{"formula": "monoclinic Ti2SrBaO6", "sg": "Pm", "case": "neutral point defect V_{O} (site 1 of 4), 30-atom supercell", "measured": "Ba0.5Sr0.5TiO3 (alloy, Pm-3m): optical gap 3.05 eV (film, spin-coated at 5500 rpm on Si, annealed at 850 C, Tauc plot from reflectance)", "xc": "GGA-PBEsol", "remark": "doubtful: the moment doesn't fit the electron count, so bands are partly filled on this k-mesh", "computed largest gap near E_F [eV]": 1.972, "computed gap between the highest occupied and lowest unoccupied levels [eV]": 0.000}
{"formula": "hexagonal MoWSe4", "sg": "P-6m2", "measured": "Mo0.5W0.5Se2 (monolayer, P63/mmc): optical gap 1.57 eV (monolayer, 300 K, photoluminescence)", "xc": "rVV10", "computed largest gap near E_F [eV]": 0.832, "computed gap between the highest occupied and lowest unoccupied levels [eV]": 0.832}
{"formula": "Ga6SeS5", "case": "2D sheet", "xc": "HSEsol", "computed largest gap near E_F [eV]": 3.501, "computed gap between the highest occupied and lowest unoccupied levels [eV]": 3.501}
{"formula": "K₃NbO₈", "sg": "I4̄2m, No. 121", "case": "rubidium incorporated on the potassium sublattice (8-fold site), sublattice concentration 1/12", "xc": "HSE06@PBE", "computed largest gap near E_F [eV]": 5.156, "computed gap between the highest occupied and lowest unoccupied levels [eV]": 5.156}